DFT results

Task: estimate the HSE result for MnSnNi₁₀ in C2/m (remark: doubtful: the cell isn't fully relaxed).
Answer: DOS within ~0.4 eV of EF 0.265 states/eV per atom, near-EF spin polarization -17.85 % and largest local spin magnetic moment μ_spin 4.058 Bohr magnetons

Q: What does HISS+SOC give for Hf₂Ta₃WC₆ in P3̄m1?
A: The DOS within ~0.4 eV of EF is 0.236 states/eV per atom.

Q: What does r²SCAN give for Ba2CuPdSn6 in Amm2?
A: The DOS within ~0.4 eV of EF is 0.330 states/eV per atom, the highest Gamma-point phonon wavenumber of the calculated cell is 168.2 1/cm and the alloy formation enthalpy from the I4mm parent compounds BaPdSn₃ and BaCuSn₃ is -2.240 meV/atom.

Task: estimate the optB88-vdW result for Pt2CuAl in P4/mmm.
Answer: DOS within ~0.4 eV of EF 0.222 states/eV per atom

Q: What does optB88-vdW give for ordered Zr₀.₅Ti₀.₅V₅ in C2/m?
A: The DOS within ~0.4 eV of EF is 1.658 states/eV per atom.

Task: estimate the r2SCAN-L result for FeVO4 in F222.
Answer: DOS within ~0.4 eV of EF 0.195 states/eV per atom and largest local spin magnetic moment μ_spin 3.652 Bohr magnetons
In the lab, FeVO4 (P-1) shows an ordered moment of 4.51 μB (for Fe, the largest of three sites, along the ellipse's major axis, at 2 K, by neutron diffraction).

Q: What does GGA-PBEsol give for ordered Sr₀.₂₅Ca₀.₇₅RhSn in I4mm?
A: The DOS within ~0.4 eV of EF is 0.648 states/eV per atom, the Hill shear modulus is 30.08 GPa, the VRH Young's modulus is 77.28 GPa, the highest Gamma-point phonon wavenumber of the calculated cell is 208.2 1/cm, the alloy formation enthalpy from the P4/nmm parent compounds SrRhSn and CaRhSn is 4.461 meV/atom and the Voigt-Reuss-Hill Poisson ratio ν_VRH is 0.284.

Task: estimate the r²SCAN result for BaMnFeP₂ in I4̄m2 (remark: doubtful: the cells may be in different spin or electronic states, so their differences needn't come from the stated change).
Answer: DOS within ~0.4 eV of EF 0.402 states/eV per atom and highest Gamma-point phonon wavenumber of the calculated cell 331.8 1/cm